DFT results

Calculations on antiperovskite Ca3SnO ((110) in-plane biaxial strain of -1.5%) with hybrid DFT (HSE06) yield an average volume per atom of 22.0 A^3/atom. When unstrained Ca3SnO (Pm-3m) is measured, the volume is 22.59 Å³/atom (diffraction).
Calculations on CTe2 [Pbcn] with DFT (r2SCAN) (remark: doubtful) yield an electron band mass of 0.73 m0.
Calculations on HfVPt2Se8 [P2/m] (spins ferromagnetic) with HSE06+D3(BJ) (remark: doubtful: it includes the strain energy of another functional's geometry) yield a heat of formation of -0.73 eV per atom.
With r2SCAN+D3(BJ), we obtain for C4H6I2N2Zn [Cmcm] (at 2 GPa) a d_max from H to its first coordination shell of 1.090 Å and a volumetric change of -13.37 %.
With hybrid DFT (HSE06), we obtain for Ni2Cu2Al3 [I4mm] ((001) in-plane biaxial strain of -1.2%) a theoretical energy gap of 0.00 eV.
With DFT (LDA), we obtain for TaNbI6Br2 [C2] (remark: doubtful: the gap is so narrow that the bands may be inverted) an electron band mass of 1.40 m0.
With DFT (LDA), we obtain for C20H16 [P-1] (at 1.5 GPa) (remark: doubtful) a harmonic average of the effective mass of holes over crystal directions of 2.719 m0.
With GAM, we obtain for Sn5S2Se2Te [R3m] (+1.6% (10-10) biaxial strain, out-of-plane dimension fixed) a theoretical energy gap of 0.58 eV.